Computed values

At the r2SCAN level, Ag2Au2SnSb [P4mm] shows a cell length a of 4.189 Å, a lattice parameter c of 7.022 Å, a D_calc of 11.46 g/cc and a ⟨dNN⟩ of 2.808 Å.
According to HSE06, Ir2CrGaO8 [Immm] (remark: doubtful) has a maximum site-projected spin moment of 2.715 Bohr magnetons.
At the r2SCAN level, rhombohedral IrLa6O12 [R-3, no. 148] (+2.4% uniaxial strain along [0001], other dimensions held) (remark: without LO-TO splitting) shows a highest Γ-point phonon frequency of 651 cm^-1.
At the PBEsol level, orthorhombic CdCu [Pnma, no. 62] (on the lattice of PdCd) shows a softest optical mode frequency at q = 0 (negative if unstable) of 56.60 cm^-1.
According to PBEsol, tetragonal Ga2La4O [I4/mmm, no. 139] has a cell length a of 4.831 Å, a lattice parameter c of 15.88 Å, a D_calc of 6.373 g/cc and a ⟨dNN⟩ of 2.698 Å.
At the PBEsol level, monoclinic Ac4N2OSe2 [Cm, no. 8] shows a bulk modulus B0 of 49 GPa.
As measured, ZrSe2 (P-3m1) at ambient pressure has a smallest direct gap of 1.61 eV. At the r2SCAN0 level, ZrSe2 [R-3m] (at 1 GPa) shows a calculated lowest direct band-gap energy E_dir of 2.715 eV.
At the PBEsol level, B7P2As3Sb2 [R3m] (+2.4% biaxial strain in the (11-20) plane) (remark: doubtful: the gap is so narrow that the bands may be crossed or inverted) shows a calculated lowest direct band-gap energy E_dir of 1.039 eV.
According to LDA, tetragonal AgPt2V [P4/mmm, no. 123] has a formation energy per atom of -0.38 eV atom⁻¹.
According to WC, monoclinic AsGaInP [Pm, no. 6] (remark: doubtful: it includes the strain energy of another functional's geometry) has a formation energy per atom of -0.25 eV atom⁻¹.
According to r2SCAN, cubic CdMg3Te4 [P-43m, no. 215] (at 1 GPa) has a softest optical mode frequency at q = 0 (negative if unstable) of 42.66 cm^-1, an average lattice thermal conductivity at room temperature of 6.851 W/(m K) and an average lattice thermal conductivity of the isotopically pure crystal at room temperature of 7.034 W/(m K).
At the HSE06 level, orthorhombic S2SeTeZn4 [Amm2, no. 38] shows a softest optical mode frequency at q = 0 (negative if unstable) of 51.46 cm^-1.
Measurements on KNO2 (Cm) find a volume of 18.41 Å³/atom (diffraction). At the revPBE0 level, orthorhombic potassium nitrite [Imm2, no. 44] shows a mean atomic volume of 20.2 Å³ per atom.
According to BLYP, orthorhombic La3NSn [Imm2, no. 44] (remark: doubtful: it relaxed to a cell whose proportions differ from the given one's by over 8%) has a mean density of states in a window of roughly ±0.2 eV centred on EF of 0.846 states/eV per atom.
According to r2SCAN, Ag2GeS3 [Cc] (-0.5% biaxial strain in the (010) plane) has a softest optical mode frequency at q = 0 (negative if unstable) of 18.31 cm^-1.
According to PBEsol, tetragonal In2La5LuN2 [I4/mmm, no. 139] has a mean atomic volume of 25.0 Å³ per atom.
According to r2SCAN-L, Ti3WAl2 [P4/mmm] has a mean density of states in a window of roughly ±0.4 eV centred on EF of 0.711 states/eV per atom.
Experiment gives unstrained SnO2 (rutile, P42/mnm) a highest zone-centre phonon of 776 cm⁻¹ (B2g Raman). At the LDA level, cassiterite (stannic oxide) (+3% biaxial strain in the (100) plane, other dimensions held) (remark: without LO-TO splitting) shows a highest Γ-point phonon frequency of 675 cm^-1.
At the optB88-vdW level, LaZnSi [Imma] (remark: doubtful: it includes the strain energy of another functional's geometry) shows a formation energy per atom of -0.55 eV atom⁻¹.
At the HSE06 level, hexagonal GeTiW [P-62m, no. 189] (remark: doubtful: it includes the strain energy of another functional's geometry) shows a formation energy per atom of -0.30 eV atom⁻¹.
At the PBEsol level, monoclinic Br4GeK2 [C2/m, no. 12] (remark: without LO-TO splitting) shows a highest Γ-point phonon frequency of 155 cm^-1.
According to PET-OMat-S (machine-learned potential), monoclinic BrCl5Cs2Pb2 [Cm, no. 8] has a formation energy per atom of -1.66 eV atom⁻¹.
At the PET-OMat-S (machine-learned potential) level, tetragonal Au6CdPd [I4/mmm, no. 139] (at 6 GPa) shows a mean atomic volume of 17.1 Å³ per atom.
According to HSE03, rhombohedral C2Nb2Ti [R-3m, no. 166] has a mean density of states in a window of roughly ±0.2 eV centred on EF of 0.219 states/eV per atom.
According to SevenNet-0 (machine-learned potential), KNaZnS2 [C2/c] has a formation energy per atom of -1.03 eV atom⁻¹.
At the PBEsol level, rhombohedral As4Ga5N [R3m, no. 160] shows a mean atomic volume of 20.3 Å³ per atom.
When unstrained GeS2 (amorphous, glass) is measured, the optical gap is 3.2 eV (approximate). At the HSE06 level, tetragonal germanium(IV) sulfide [I-42d, no. 122] (+1.2% biaxial strain in the (110) plane) shows a calculated bandgap of 3.79 eV.
At the mBEEF level, orthorhombic MgSSeZn [Pmm2, no. 25] shows a mean atomic volume of 23.1 Å³ per atom.
According to evGW@r2SCAN, monoclinic BrC2N2Rb [C2/m, no. 12] (-2.25% biaxial strain in the (001) plane) has a calculated bandgap of 9.20 eV.
According to r2SCAN, Cd2HgZnS4 [Pmm2] has a softest optical mode frequency at q = 0 (negative if unstable) of 28.83 cm^-1.
According to LDA, orthorhombic Ti3Y [Cmcm, no. 63] (on the lattice of ScTi3) has a calculated bandgap of 0.00 eV.
According to r2SCAN+D3(BJ), rhombohedral MgSe4Tl2 [R-3m, no. 166] has a cell length a of 4.127 Å, a lattice parameter c of 40.04 Å, a D_calc of 6.317 g/cc and a ⟨dNN⟩ of 2.632 Å.